compound & symmetry & functional & computed Eg [eV] & observed \\
\hline
mercuric sulfate (HgSO4) & Pmn21, No. 31 & HSE06 hybrid DFT & 3.19 & band gap = 4.13 eV (298 K, UV-Vis-NIR transmittance) \\